formula	symmetry	system	theory	computed band-gap energy [eV]	experimental value
alpha-cristobalite SiO2	-	+1.5% shear strain between [001] and [110]	PBEsol+D3	5.78	unstrained SiO2 (phase not stated): band gap = 9.0 eV (indirect)
C22H25Br2NO2S2Pb	P-1	-	DFT (PBEsol)	1.69	-
NaBiS2	R3m	-	hybrid DFT (HSE06)	1.88	NaBiS2 (alloy, Fm-3m): band gap = 1.4 eV (nanostructure, optical absorption)
Mg2Zn4Se5Te	Cm	-1% biaxial strain in the (100) plane	GW (G0W0@r²SCAN)	2.44	-